Calculated properties

Calculations on ScOsP (Pnma) with r2SCAN meta-GGA yield an E_f of -1.06 eV atom⁻¹.
Calculations on K2NiF4-type Ba2SnO4 with a calculation of effective masses (r2SCAN on HSE06's structure, without spin-orbit coupling) yield a lowest hole effective mass in any crystal direction of 1.66 m_e, a hole effective mass in the heaviest direction of 2.61 m_e, a VB1–VB2 splitting at the VBM of 0.72 eV, a minimum energy separation to the next conduction band for states near the CBM of 1.06 eV and a minimum energy spacing between the highest and second-highest valence bands near the band edge of 0.15 eV.
With r2SCAN+rVV10, we obtain for PdPtPo2 (P-3m1) a magnetization M of 0.00 μB per atom.
With DFT (PBEsol), we obtain for V3Te4 (C2/m) a mean atomic volume of 21.0 Å³/atom. Experimentally, it has a volume of 22.29 Å³/atom (diffraction).